Formula  Symmetry  System  Theory  Remark  Result  experiment
KN₃  P4/mmm  -  DFT-LDA  -  calculated band gap 3.44 eV  -
SrCd₂N₂  P3̄m1  -  TPSSh  doubtful: the k-mesh, or the interpolation on it, may be too coarse  calculated smallest direct gap 0.245 eV  -
Pt2CuAl  Cmmm  -  PET-OMAD-S (machine-learned potential)  -  formation energy per atom -0.67 eV per atom  -
Mg₆Au₂Pd  P3̄m1  -  HSE06 hybrid DFT  doubtful: it includes the strain energy of another functional's geometry  formation energy per atom -0.48 eV per atom  -
Ti₂SnSe₆  P3̄m1  at the lattice parameters of Hf₂SnSe₆  rVV10  -  calculated band gap 0.00 eV  -
CaScCu2Ga2  P-3m1  -  HSE06 hybrid DFT  -  c33 99.66 GPa; c44 29.13 GPa; Poisson's ratio ν_H in the Hill approximation 0.223; polycrystalline longitudinal elastic wave velocity v_l 4.926 km/s; isotropic aggregate V_S 2.942 km/s; Debye characteristic temperature from elastic data 363.4 K  -
B3 AlAs  -  -1% isotropic strain within the (111) plane  MACE-MPA-0+D3(BJ) (machine-learned potential)  -  strain energy per atom 2.446 meV/atom; average in-plane stress (tensile positive) -1.736 GPa  -
ordered W₀.₅Mo₀.₅N  P3m1  -  HSE06 hybrid DFT  -  density of electronic states g(E) within roughly 0.2 eV on either side of the Fermi level 0.417 states/eV per atom; mean Fermi speed 4.087 10⁵ m/s; polycrystalline shear modulus in the Voigt-Reuss-Hill approximation 85.30 GPa; polycrystalline Young's modulus (Hill) 234.3 GPa; c11 392.7 GPa; c12 190.7 GPa  -
AgNi₂InSb  P3m1  -  r2SCAN meta-GGA  -  ρ × λ parallel to the c axis 25.06 10⁻¹⁶ Ω m²  -
Cs₂SrSn₂S₄  C2/m  -  PET-MAD-S 1.6 (machine-learned potential)  -  polycrystalline shear modulus in the Voigt-Reuss-Hill approximation 8.72 GPa; polycrystalline Young's modulus (Hill) 22.83 GPa; maximum zone-centre phonon frequency ω_max of the modelled cell 283.0 cm-1; Poisson's ratio ν_H in the Hill approximation 0.310; polycrystalline longitudinal elastic wave velocity v_l 2.785 km/s; isotropic aggregate V_S 1.462 km/s  -
HfZrCo₂Cd  C2  -  HISS+SOC  -  mean atomic volume 16.7 Å³/atom  -
Sb₄Se₄I₃Cl  Cm  -  rVV10  -  incompressibility 25 GPa  -
CsSnH  Ama2  +1.5% [010]/[100] shear strain  r2SCAN meta-GGA  -  strain energy per atom 0.037 meV/atom; shear component of the stress tensor 0.023 GPa  -
PdPt₂Al₃  P4/mmm  at the lattice parameters of PdNi₂Al₃  r2SCAN+rVV10  -  calculated band gap 0.00 eV  -
RbKNaRhH6  P3m1  -  DFT (PBEsol)  -  formation energy per atom -0.37 eV per atom  -
B₃PAsSb  P3m1  under 2 GPa pressure  HSE06 hybrid DFT  -  calculated smallest direct gap 2.394 eV  -
NbAl2Mn3  P4/mmm  -  r2SCAN+rVV10  -  total magnetic moment per atom 1.34 μB per atom  -
InSiP  R3m  -  r2SCAN meta-GGA  doubtful  CBM effective mass 0.31 m_e  -
ordered Sc₀.₅Al₀.₅N  R3̄m  -  PET-OMAD-S (machine-learned potential)  without LO-TO splitting  highest-frequency Γ mode without LO–TO splitting 675 cm-1  -
TaTi2S5Se  P3m1  -  SevenNet-l3i5 (machine-learned potential)  doubtful: it includes the strain energy of another functional's geometry  formation energy per atom -1.09 eV per atom  -
Tl₂TeS₄  I4/m  -  DFT (PBEsol)  doubtful  mean high-frequency relative permittivity 10.99; static refractive index n(0) averaged over directions 3.315  -
monoclinic Cu₂GeS₃  -  uniaxial [001] strain of -0.8%  HISS  -  calculated smallest direct gap 2.060 eV; strain energy per atom 0.377 meV/atom; uniaxial normal stress (compression negative) -0.798 GPa  unstrained Cu2GeS3 (Cc): band gap 1.59 eV (exciton photoluminescence)
TaIr₂Cu  I4/mmm  -0.8% isotropic strain within the (001) plane  r2SCAN meta-GGA  -  ε_zz (z normal to the (001) plane) 1.130 %  -
CsRbYInO₄  P2/m  -  DFT (PBEsol)  -  formation energy per atom -2.12 eV per atom  -